KLaZrSnO$_{6}$ (I$\bar{4}$), -2% (110) biaxial strain | r²SCAN | unit-cell parameter c: 8.135 Å | mass per unit volume: 6.065 g/cm3 | mean nearest-neighbour distance: 2.148 Å | shortest K–X distance (X in the first shell): 2.696 Å | maximum first-shell bond length around potassium: 3.514 Å | out-of-plane strain normal to (110): 1.495 %
DyCuNiGe$_{2}$ (I$\bar{4}$m2), -3% uniaxial deformation along [100] | PBEsol | unit-cell parameter c: 10.11 Å | mass per unit volume: 9.025 g/cm3 | mean nearest-neighbour distance: 2.495 Å | shortest Dy–X distance (X in the first shell): 3.055 Å | maximum first-shell bond length around dysprosium: 3.267 Å | mean lateral strain ε$_{lat}$: 0.869 %
Zn$_{2}$SbTi$_{3}$O$_{8}$ (R$\bar{3}$m), +2% (10$\bar{1}$0) biaxial strain | r²SCAN | unit-cell parameter c: 16.57 Å | mass per unit volume: 5.291 g/cm3 | mean nearest-neighbour distance: 2.051 Å | shortest Sb–X distance (X in the first shell): 2.263 Å | maximum first-shell bond length around antimony: 2.276 Å | out-of-plane strain normal to (10$\bar{1}$0): -1.772 %
AlB2-type chromium diboride (P6/mmm) | PBEsol (remark: doubtful) | unit-cell parameter c: 2.932 Å; vs experimental value: c = 3.066 Å (AlB2 type)
Ni$_{10}$CuPd (P$\bar{6}$m2) | PBEsol (remark: doubtful) | unit-cell parameter c: 24.29 Å
Rb$_{3}$NbO$_{4}$ (I$\bar{4}$2m), +1.5% (100) biaxial strain | HSE06 | unit-cell parameter c: 11.29 Å | mass per unit volume: 3.445 g/cm3 | mean nearest-neighbour distance: 2.215 Å | shortest Rb–X distance (X in the first shell): 2.787 Å | maximum first-shell bond length around rubidium: 2.896 Å | out-of-plane strain normal to (100): -1.771 %
ordered Mg$_{0.4}$Cd$_{0.2}$Zn$_{0.4}$Se (I$\bar{4}$m2), +3.6% uniaxial deformation along [100] | HSE06 | unit-cell parameter c: 28.84 Å | mass per unit volume: 4.421 g/cm3 | mean nearest-neighbour distance: 2.540 Å | shortest Mg–X distance (X in the first shell): 2.560 Å | maximum first-shell bond length around magnesium: 2.584 Å | mean lateral strain ε$_{lat}$: -1.165 %
LaCmBr$_{3}$Cl$_{3}$ (P$\bar{6}$), +3% uniaxial deformation along [11$\bar{2}$0] | PBEsol | unit-cell parameter c: 4.232 Å | mass per unit volume: 5.563 g/cm3 | mean nearest-neighbour distance: 2.930 Å | shortest La–X distance (X in the first shell): 2.884 Å | maximum first-shell bond length around lanthanum: 3.180 Å | mean lateral strain ε$_{lat}$: -0.748 %
Hf2Co2Zn (Immm) | r²SCAN (remark: doubtful: two programs disagree under PBEsol) | unit-cell parameter c: 7.315 Å
CS$_{2}$ (carbon disulphide) (Cmce), at p = 0.5 GPa | r²SCAN+D3(BJ) (remark: doubtful) | unit-cell parameter c: 9.115 Å; vs experimental value: CS2 (Cmce): a = 6.344, b = 5.524, c = 8.997 Å (single crystal, 143 K, single-crystal X-ray diffraction, on the paper's own axes)
MgHg$_{2}$Zn$_{3}$Te$_{6}$ (P3m1), -2.4% (10$\bar{1}$0) biaxial strain | HSE06 | unit-cell parameter c: 21.56 Å | mass per unit volume: 6.188 g/cm3 | mean nearest-neighbour distance: 2.684 Å | shortest Hg–X distance (X in the first shell): 2.777 Å | maximum first-shell bond length around mercury: 2.789 Å | out-of-plane strain normal to (10$\bar{1}$0): 2.193 %
LiScPb2O6 (R3) | r²SCAN (remark: doubtful: two programs disagree under PBEsol) | unit-cell parameter c: 14.60 Å
Pb$_{3}$P$_{2}$Se$_{6}$ (P$\bar{3}$), +2% uniaxial deformation along [1$\bar{1}$00] | HSE06 | unit-cell parameter c: 6.734 Å | mass per unit volume: 6.031 g/cm3 | mean nearest-neighbour distance: 2.487 Å | shortest P–X distance (X in the first shell): 2.262 Å | maximum first-shell bond length around phosphorus: 2.269 Å | mean lateral strain ε$_{lat}$: -0.790 %
rhombohedral sulphur, -1.5% (11$\bar{2}$0) biaxial strain | HSE06+D3 (remark: doubtful: two programs disagree under rev-vdW-DF2) | unit-cell parameter c: 4.464 Å; vs experimental value: unstrained S (rhombohedral S6, R-3): a = 10.818, c = 4.28 Å (hexagonal axes)
Ti$_{4}$WCu$_{3}$ (P4/mmm), -4.5% (100) biaxial strain | r²SCAN | unit-cell parameter c: 11.60 Å | mass per unit volume: 8.107 g/cm3 | mean nearest-neighbour distance: 2.663 Å | shortest Cu–X distance (X in the first shell): 2.639 Å | maximum first-shell bond length around copper: 3.343 Å | out-of-plane strain normal to (100): 6.748 %
urea phase I (CH$_{4}$N$_{2}$O) | HSE06+D3 | unit-cell parameter c: 4.664 Å | mass per unit volume: 1.405 g/cm3 | mean nearest-neighbour distance: 1.074 Å | shortest O–X distance (X in the first shell): 1.264 Å | maximum first-shell bond length around oxygen: 1.264 Å; vs experimental value: a = 5.578, c = 4.686 Å (293 K, diffraction)
Nb$_{2}$MnAu$_{9}$ (P4/mmm) | PBEsol (remark: doubtful) | unit-cell parameter c: 12.03 Å
Ga$_{2}$Se$_{3}$ (digallium triselenide) (P6$_{1}$), -0.5% (10$\bar{1}$0) biaxial strain | HSE06 | unit-cell parameter c: 18.99 Å | mass per unit volume: 4.933 g/cm3 | mean nearest-neighbour distance: 2.380 Å | shortest Se–X distance (X in the first shell): 2.335 Å | maximum first-shell bond length around selenium: 2.474 Å | out-of-plane strain normal to (10$\bar{1}$0): 0.281 %
WNi$_{8}$ (I4/mmm), +1.2% uniaxial deformation along [100] | r²SCAN | unit-cell parameter c: 3.505 Å | mass per unit volume: 10.98 g/cm3 | mean nearest-neighbour distance: 2.482 Å | shortest W–X distance (X in the first shell): 2.494 Å | maximum first-shell bond length around tungsten: 2.522 Å | mean lateral strain ε$_{lat}$: -0.375 %
LiGaCl$_{4}$ (lithium tetrachlorogallate) (I$\bar{4}$), at p = 2 GPa | HSE06 (remark: doubtful: two programs disagree under PBEsol) | unit-cell parameter c: 10.24 Å | mean nearest-neighbour distance: 2.203 Å | shortest Ga–X distance (X in the first shell): 2.179 Å | maximum first-shell bond length around gallium: 2.179 Å | ΔV/V$_{0}$: -19.60 %
IrCu$_{2}$Ni (I4/mmm), -2.4% (100) biaxial strain | PBEsol | unit-cell parameter c: 7.151 Å | mass per unit volume: 13.35 g/cm3 | mean nearest-neighbour distance: 2.499 Å | shortest Cu–X distance (X in the first shell): 2.490 Å | maximum first-shell bond length around copper: 2.604 Å | out-of-plane strain normal to (100): 3.623 %
Ga$_{2}$Se$_{2}$Te (I4$_{1}$md), -0.5% (100) biaxial strain | HSE06 | unit-cell parameter c: 10.83 Å | mass per unit volume: 4.840 g/cm3 | mean nearest-neighbour distance: 2.452 Å | shortest Ga–X distance (X in the first shell): 2.424 Å | maximum first-shell bond length around gallium: 2.568 Å | out-of-plane strain normal to (100): 0.226 %; vs experimental value: unstrained Ga2Se2Te (I41md): a = 7.261, c = 10.72 Å (diffraction)
BiCrF$_{6}$ (R$\bar{3}$) | HSE06 | unit-cell parameter c: 14.47 Å | mass per unit volume: 4.716 g/cm3 | mean nearest-neighbour distance: 1.958 Å
Mg$_{3}$SnSe$_{2}$Te$_{2}$ (R3m), -1.2% (11$\bar{2}$0) biaxial strain | r²SCAN | unit-cell parameter c: 40.34 Å | mass per unit volume: 5.090 g/cm3 | mean nearest-neighbour distance: 2.838 Å | shortest Te–X distance (X in the first shell): 2.892 Å | maximum first-shell bond length around tellurium: 3.105 Å | out-of-plane strain normal to (11$\bar{2}$0): 0.923 %
HfCo$_{6}$Ge$_{6}$ (P6/mmm), -1.6% (10$\bar{1}$0) biaxial strain | r²SCAN | unit-cell parameter c: 7.557 Å | mass per unit volume: 9.844 g/cm3 | mean nearest-neighbour distance: 2.395 Å | shortest Co–X distance (X in the first shell): 2.369 Å | maximum first-shell bond length around cobalt: 2.605 Å | out-of-plane strain normal to (10$\bar{1}$0): 1.095 %
Hf$_{2}$Mn$_{3}$Fe (R$\bar{3}$m), +0.75% (10$\bar{1}$0) biaxial strain | PBEsol | unit-cell parameter c: 12.22 Å | mass per unit volume: 11.64 g/cm3 | mean nearest-neighbour distance: 2.553 Å | shortest Hf–X distance (X in the first shell): 2.815 Å | maximum first-shell bond length around hafnium: 3.021 Å | out-of-plane strain normal to (10$\bar{1}$0): -0.797 %
Si$_{2}$C$_{3}$ (R3m), at p = 6 GPa | r²SCAN+rVV10 (remark: doubtful: the cells may differ in a second way, such as a distortion that only some of them made, so their differences needn't come from the stated change) | unit-cell parameter c: 40.76 Å | mass per unit volume: 3.353 g/cm3 | ΔV/V$_{0}$: -5.707 %
Ga$_{6}$AlAs$_{6}$Sb (R3m), -3% (11$\bar{2}$0) biaxial strain | r²SCAN | unit-cell parameter c: 67.48 Å | mass per unit volume: 5.328 g/cm3 | mean nearest-neighbour distance: 2.416 Å | shortest Ga–X distance (X in the first shell): 2.396 Å | maximum first-shell bond length around gallium: 2.584 Å | out-of-plane strain normal to (11$\bar{2}$0): 1.868 %
TiAs$_{2}$O$_{6}$F$_{2}$ (P$\bar{3}$m1) | r²SCAN+D3(BJ) (remark: doubtful) | unit-cell parameter c: 5.766 Å
tetrataenite (NiFe), -1.5% uniaxial deformation along [100] | PBEsol (remark: not the ground state) | unit-cell parameter c: 3.545 Å | mass per unit volume: 9.038 g/cm3 | mean nearest-neighbour distance: 2.419 Å | shortest Fe–X distance (X in the first shell): 2.419 Å | maximum first-shell bond length around iron: 2.472 Å | mean lateral strain ε$_{lat}$: 0.362 %; vs experimental value: unstrained NiFe (tetrataenite, P4/mmm): a = 2.533, c = 3.582 Å (X-ray diffraction), density 8.28 g/cm³
MgSc2GeN4 (I-42m), -0.5% uniaxial strain along [100] | HSE06 | unit-cell parameter c: 9.217 Å | mass per unit volume: 3.830 g/cm3 | mean nearest-neighbour distance: 1.966 Å | shortest Ge–X distance (X in the first shell): 1.882 Å | maximum first-shell bond length around germanium: 1.882 Å | mean lateral strain ε$_{lat}$: 0.204 %
Fe$_{2}$Mo (P6$_{3}$/mmc), +0.75% (11$\bar{2}$0) biaxial strain | PBEsol (remark: doubtful) | unit-cell parameter c: 7.692 Å | mass per unit volume: 9.713 g/cm3 | mean nearest-neighbour distance: 2.411 Å | shortest Fe–X distance (X in the first shell): 2.239 Å | maximum first-shell bond length around iron: 2.369 Å | out-of-plane strain normal to (11$\bar{2}$0): -0.525 %; vs experimental value: unstrained Fe2Mo (C14, P63/mmc): a = 4.73, c = 7.72 Å